## InGa7Al2As10 (#6)
PBE results
ρ: 4.815 g/cc
mean distance to the closest neighbouring atom: 2.489 Å
lattice parameter a: 7.082 Å
cell parameter along the b axis: 4.104 Å
c-axis lattice parameter: 16.85 Å
conventional unit cell angle β: 97.99 degrees

## Cd3HgSSe3 (#160)
PBEsol results
ρ: 6.111 g/cc
mean distance to the closest neighbouring atom: 2.576 Å
lattice parameter a: 8.528 Å
c-axis lattice parameter: 10.44 Å
avg. distance from Se to its 4 NNs: 2.633 Å

## SbI3ClF7 (P1)
PBE+D3(BJ) results
remark: doubtful
ρ: 3.809 g/cc
cell parameter along the b axis: 6.347 Å
c-axis lattice parameter: 7.466 Å

## Zn8S4Se3Te (#6)
PBE results
ρ: 4.685 g/cc
mean distance to the closest neighbouring atom: 2.404 Å
lattice parameter a: 6.911 Å
cell parameter along the b axis: 3.994 Å
c-axis lattice parameter: 13.25 Å
conventional unit cell angle β: 100.1 degrees

## ZrTa5Au2 (#115)
PBEsol results
ρ: 16.23 g/cc
mean distance to the closest neighbouring atom: 2.681 Å
lattice parameter a: 5.218 Å
c-axis lattice parameter: 5.223 Å
avg. distance from Zr to its 14 NNs: 3.043 Å
avg. distance from Ta to its 14 NNs: 3.032 Å

## Cs3RbAs4O8 (#6)
r2SCAN results
ρ: 4.306 g/cc
mean distance to the closest neighbouring atom: 2.047 Å
lattice parameter a: 7.709 Å
cell parameter along the b axis: 5.579 Å
c-axis lattice parameter: 8.186 Å
conventional unit cell angle β: 92.83 degrees

## Cs3KCl4 (#221)
PBE results
ρ: 2.884 g/cc
mean distance to the closest neighbouring atom: 3.468 Å
lattice parameter a: 6.936 Å
avg. distance from K to its 6 NNs: 3.468 Å
avg. distance from Cs to its 6 NNs: 3.468 Å

## BaSrZrTiO6 (Pmmm)
PBEsol results
ρ: 5.773 g/cc
mean distance to the closest neighbouring atom: 2.156 Å
lattice parameter a: 4.067 Å
cell parameter along the b axis: 5.702 Å
c-axis lattice parameter: 5.707 Å
avg. distance from Ba to its 12 NNs: 2.872 Å

## HfZr2Ti3H6 (#6)
PBE results
ρ: 6.141 g/cc
mean distance to the closest neighbouring atom: 1.921 Å
lattice parameter a: 5.695 Å
cell parameter along the b axis: 3.125 Å
c-axis lattice parameter: 7.785 Å
conventional unit cell angle β: 94.81 degrees

## Pt4Se4TeS3 (P3m1)
PBE+D3(BJ) results
ρ: 9.344 g/cc
mean distance to the closest neighbouring atom: 2.469 Å
lattice parameter a: 7.461 Å
c-axis lattice parameter: 4.866 Å
avg. distance from Te to its 3 NNs: 2.652 Å
avg. distance from S to its 3 NNs: 2.425 Å

## double perovskite Cs2AgInBr6 (Fm-3m)
PBEsol results
ρ: 4.947 g/cc
mean distance to the closest neighbouring atom: 2.934 Å
lattice parameter a: 10.91 Å
avg. distance from Br to its 2 NNs: 2.728 Å
lab value: a = 11 Å (cubic double perovskite, powder, XRD)

## YSc2Al2N5 (#12)
PBEsol results
ρ: 4.624 g/cc
mean distance to the closest neighbouring atom: 2.072 Å
lattice parameter a: 9.656 Å
cell parameter along the b axis: 4.517 Å
c-axis lattice parameter: 6.826 Å
conventional unit cell angle β: 133.1 degrees

## TbYZr2Ru4Cu4 (#156)
PBEsol results
ρ: 9.372 g/cc
mean distance to the closest neighbouring atom: 2.680 Å
lattice parameter a: 5.149 Å
c-axis lattice parameter: 8.402 Å
avg. distance from Y to its 16 NNs: 3.076 Å
avg. distance from Tb to its 16 NNs: 3.075 Å

## SiGe2N4 (#227)
PBEsol results
ρ: 5.789 g/cc
mean distance to the closest neighbouring atom: 1.853 Å
lattice parameter a: 8.074 Å
avg. distance from Ge to its 4 NNs: 1.990 Å
avg. distance from Si to its 4 NNs: 1.799 Å

## Sn3GeTe4 (#160)
PBEsol results
ρ: 6.430 g/cc
mean distance to the closest neighbouring atom: 2.958 Å
lattice parameter a: 8.783 Å
c-axis lattice parameter: 10.89 Å
avg. distance from Ge to its 6 NNs: 3.130 Å
avg. distance from Sn to its 6 NNs: 3.121 Å

## GeO2 (P6422)
PBE results
ρ: 3.441 g/cc
mean distance to the closest neighbouring atom: 1.750 Å
lattice parameter a: 5.426 Å
c-axis lattice parameter: 5.941 Å
avg. distance from Ge to its 4 NNs: 1.750 Å
lab value: GeO2 (phase not stated): density 4.25 g/cm³

## Ta3Se4 (C2/m)
PBE results
ρ: 10.22 g/cc
mean distance to the closest neighbouring atom: 2.611 Å
lattice parameter a: 14.20 Å
cell parameter along the b axis: 3.369 Å
c-axis lattice parameter: 6.390 Å
conventional unit cell angle β: 114.1 degrees

## Sc2GeSiO7 (#8)
PBEsol results
ρ: 3.824 g/cc
mean distance to the closest neighbouring atom: 1.753 Å
cell parameter along the b axis: 8.613 Å
c-axis lattice parameter: 4.823 Å
conventional unit cell angle β: 102.4 degrees
avg. distance from Sc to its 6 NNs: 2.120 Å

## Ge3Sn3N8 (#5)
PBEsol results
ρ: 6.304 g/cc
mean distance to the closest neighbouring atom: 1.890 Å
lattice parameter a: 9.978 Å
cell parameter along the b axis: 7.179 Å
c-axis lattice parameter: 6.975 Å
conventional unit cell angle β: 133.7 degrees

## CoIrNi6Ge4Si4 (#6)
PBE results
ρ: 7.893 g/cc
mean distance to the closest neighbouring atom: 2.334 Å
lattice parameter a: 5.323 Å
cell parameter along the b axis: 3.389 Å
c-axis lattice parameter: 11.73 Å
conventional unit cell angle β: 90.20 degrees

## Cs3RbO2 (#166)
PBEsol results
ρ: 4.298 g/cc
mean distance to the closest neighbouring atom: 2.780 Å
lattice parameter a: 8.251 Å
c-axis lattice parameter: 20.30 Å
avg. distance from Cs to its 3 NNs: 2.816 Å
avg. distance from Rb to its 3 NNs: 2.731 Å

## Zn6Te4SSe (P-4m2)
PBEsol results
ρ: 5.524 g/cc
mean distance to the closest neighbouring atom: 2.521 Å
lattice parameter a: 4.169 Å
c-axis lattice parameter: 17.53 Å
avg. distance from S to its 4 NNs: 2.401 Å
avg. distance from Te to its 4 NNs: 2.602 Å

## NaAuF4 (sodium tetrafluoroaurate) (#140)
PBEsol results
ρ: 5.880 g/cc
mean distance to the closest neighbouring atom: 2.018 Å
lattice parameter a: 5.653 Å
c-axis lattice parameter: 10.46 Å
avg. distance from Na to its 8 NNs: 2.443 Å
lab value: density 5.88 g/cm³ (KBrF4 type, powder, X-ray density), a = 5.64, c = 10.49 Å (KBrF4 type, X-ray powder diffraction)

## GaB3P4 (#215)
PBEsol results
ρ: 3.476 g/cc
mean distance to the closest neighbouring atom: 2.041 Å
lattice parameter a: 4.762 Å
avg. distance from B to its 4 NNs: 2.017 Å
avg. distance from Ga to its 4 NNs: 2.211 Å